Calculations on tetragonal TiPbO3 (#99) with PBE0 yield a calculated smallest direct gap of 4.584 eV.

Calculations on wurtzite InAs (P63mc) (+0.75% shear strain between [1-100] and [11-20]) with GFN1-xTB (tight binding) yield a strain-induced change in total energy of 0.073 meV atom⁻¹ and a shear stress σs of 0.109 GPa.

In experiments on SnO2 (tetragonal, P42/mnm), the density is 7 g/cm³. Calculations on SnO2 (#181) with DFT-PBEsol yield a volumetric mass density of 3.680 g/cm3, an average nearest-neighbor distance of 1.934 Å, a cell parameter a of 5.980 Å, a c of 6.588 Å and a ⟨dNN⟩ (Sn site, 4-fold coordination) of 1.934 Å.

With DFT-PBE, we obtain for MgCdZnO3 (P3m1) (+2% biaxial strain in the (11-20) plane) a hole conductivity effective mass (directional harmonic mean) of 1.089 m_0.

Calculations on Sn4Ge7Si (#156) with PET-OMAD-S (machine-learned potential) yield a G_VRH of 27.40 GPa, a VRH Young's modulus of 70.22 GPa, a c11 of 91.86 GPa, a c12 of 37.27 GPa, a c13 of 28.44 GPa and a c33 of 110.4 GPa.

Calculations on a sheet of WMoS4 (-2% uniaxial strain along a shortest lattice vector) with GFN1-xTB (tight binding) yield a calculated smallest direct gap of 1.867 eV.

With DFT-PBE, we obtain for Zn5CoO6 (#8) (remark: not the ground state) a net magnetization of 0.25 Bohr magnetons per atom.

Calculations on ordered ZnS0.5Se0.5 (#156) with PET-OMat-S (machine-learned potential) yield a c44 of 25.25 GPa, a Poisson's ratio from the Hill-averaged bulk and shear moduli of 0.295, a longitudinal sound velocity vl (polycrystalline) of 4.699 km s⁻¹, a shear sound speed (polycrystalline) of 2.532 km s⁻¹ and a θD from elastic constants of 300.7 K.

With DFT-PBEsol, we obtain for TiRu (#221) (fixed RuZr cell) an average nearest-neighbor distance of 2.799 Å and a ⟨dNN⟩ (Ti site, 8-fold coordination) of 2.799 Å.

Calculations on ordered YScAl0.5In0.5N3 (#10) with DFT-r2SCAN yield a cell parameter a of 5.677 Å, a unit-cell parameter b of 3.296 Å, a c of 7.911 Å, a volumetric mass density of 5.537 g/cm3, an average nearest-neighbor distance of 2.265 Å and a β (conventional cell) of 90.28 °.

With PBE+D3(BJ), we obtain for Mo2S2SeTe (P3m1) (+1% uniaxial strain along [0001]) (remark: without LO-TO splitting) a highest optical phonon frequency at Γ of 444 cm-1.

With DFT-PBE, we obtain for GaPdMn (#189) a formation enthalpy of -0.30 eV/atom.

With DFT-PBE, we obtain for MnCrSe2 (#164) (2.5 GPa) (remark: not the ground state) a volume change of -3.688 %.

With DFT-PBEsol, we obtain for Cu3Mn (#65) (+0.75% uniaxial deformation along [010]) (remark: not the ground state) a net magnetization of 0.89 Bohr magnetons per atom.

With DFT-r2SCAN, we obtain for GaReBe4 (#216) a near-Fermi-level density of states (DOS, window half-width ≈ 0.2 eV) of 0.513 states/eV per atom.

With DFT-PBEsol, we obtain for a sheet of SnS2 (+1.5% biaxial strain in its plane) a calculated smallest direct gap of 1.723 eV.

With PET-MAD-S 1.6+D3(BJ) (machine-learned potential), we obtain for TiZr3O8 (I4/mmm) (at 6 GPa) an atomic volume of 10.2 Å3/atom.

Calculations on AlLuO3 (#194) (-1.5% (10-10) biaxial strain, out-of-plane dimension fixed) with PET-OMAD-S (machine-learned potential) yield a strain-induced change in total energy of 6.846 meV atom⁻¹ and a half-trace of the in-plane stress tensor (compression negative) of -6.274 GPa.

Experimentally, MnAs (Pnma) has a volume of 16.73 Å³/atom (diffraction). Calculations on MnAs (#194) with DFT (LDA) yield an atomic volume of 13.9 Å3/atom.

With DFT-PBE, we obtain for Dion–Jacobson Nb3Ca2RbO10 a formation enthalpy of -2.76 eV/atom.

Calculations on ordered FeGe0.25Si0.75 (#146) ((0001) plane strained biaxially by +1%) with DFT-PBEsol yield an atomic volume of 11.2 Å3/atom.

With PBE+D3(BJ), we obtain for In3GaSe2S2 (P3m1) (remark: without LO-TO splitting) a highest optical phonon frequency at Γ of 290 cm-1.

Calculations on Mo4Cr2CN5 (P3m1) (-1.2% biaxial strain in the (0001) plane) with SevenNet-0 (machine-learned potential) yield a strain-induced change in total energy of 3.328 meV atom⁻¹ and a half-trace of the in-plane stress tensor (compression negative) of -4.928 GPa.

Calculations on ordered Mg0.2Cd0.6Zn0.2Te (#8) ((001) plane strained biaxially by +2%) with DFT-r2SCAN yield an atomic volume of 34.1 Å3/atom.

With PBE+U, we obtain for LiMnZr2F11 (C2/m) an atomic volume of 14.5 Å3/atom.

With AM05, we obtain for TiMoRu2 (P4/mmm) a near-Fermi-level density of states (DOS, window half-width ≈ 0.2 eV) of 0.730 states/eV per atom and an average electron speed at the Fermi level of 4.533 10⁵ m/s.

Calculations on ordered Cd0.5Hg0.5Se0.5Te0.5 (#156) with MACE-MPA-0 (machine-learned potential) yield a lowest ω_opt(Γ) (< 0 if imaginary) of 21.71 cm-1.

Experimentally, In (I4/mmm) has a volume of 26.14 Å³/atom (diffraction). With DFT-PBEsol, we obtain for In (Im-3m) an atomic volume of 25.4 Å3/atom.

With rev-vdW-DF2, we obtain for 1T-PtSe2 (#164) (under uniaxial strain of +2% in the [0001] direction, other dimensions fixed) a lowest ω_opt(Γ) (< 0 if imaginary) of 163.2 cm-1.

Calculations on SiCO4 (#3) ((001) plane strained biaxially by +4.5%) with DFT-PBEsol yield a cell parameter a of 5.174 Å, a unit-cell parameter b of 4.575 Å, a c of 7.748 Å, a volumetric mass density of 2.828 g/cm3, an average nearest-neighbor distance of 1.449 Å and a shortest Si–X distance (X in the first shell) of 1.611 Å.

Calculations on ordered Ge0.5Si0.5O2 (#65) ((100) plane strained biaxially by -0.5%) with rigid-ion Morse (force field) yield a strain-induced change in total energy of 0.804 meV atom⁻¹ and a half-trace of the in-plane stress tensor (compression negative) of -2.916 GPa.

With DFT-PBE, we obtain for MoW2VS8 (#156) (fixed TaW2MoS8 cell) a near-Fermi-level density of states (DOS, window half-width ≈ 0.4 eV) of 0.139 states/eV per atom, a spin polarization near EF of -28.27 % and a largest on-site spin moment of 1.021 μB.